First-principles data

- TaNbSe5 (Imma): PBE formation energy -0.43 eV per atom
- In2GaAlS6 (Cm): HSE06@PBE theoretical band gap 1.91 eV
- TaNbS5 (Cm): MACE-MPA-0 (machine-learned potential) lowest optical phonon at the zone centre (negative if imaginary) 41.07 cm⁻¹
- In6WO12 (R-3), +3% biaxial strain in the (0001) plane: PBEsol volume 12.7 Å³ per atom; vs observed: unstrained In6WO12 (R-3): volume 12.19 Å³/atom (diffraction)
- Mg2TlCd (F-43m): PET-MAD-S 1.6 (machine-learned potential) lowest optical phonon at the zone centre (negative if imaginary) 72.08 cm⁻¹
- CSi3O8 (Cmmm): PBEsol (remark: without LO-TO splitting) highest zone-center phonon 954 cm⁻¹
- ordered MoS0.5Se1.5 (P3m1): GFN1-xTB (tight binding) (remark: doubtful: it relaxed to a cell whose proportions differ from the given one's by over 8%) volume 19.6 Å³ per atom
- rocksalt LiCl: PBE Poisson's ratio (Hill average) 0.237, longitudinal speed of sound in a polycrystal 5.344 km/s, transverse speed of sound in a polycrystal 3.136 km/s, elastic Debye temperature 401.9 K; vs observed: Poisson's ratio 0.248 (rock salt, 295 K, Hill average of measured single-crystal constants, ultrasonic pulse), longitudinal speed of sound 5.273 km/s (rock salt, 295 K, Hill average of single-crystal constants, ultrasonic pulse), transverse speed of sound 3.052 km/s (rock salt, 295 K, Hill average of measured single-crystal constants, ultrasonic pulse), Debye temperature 420 K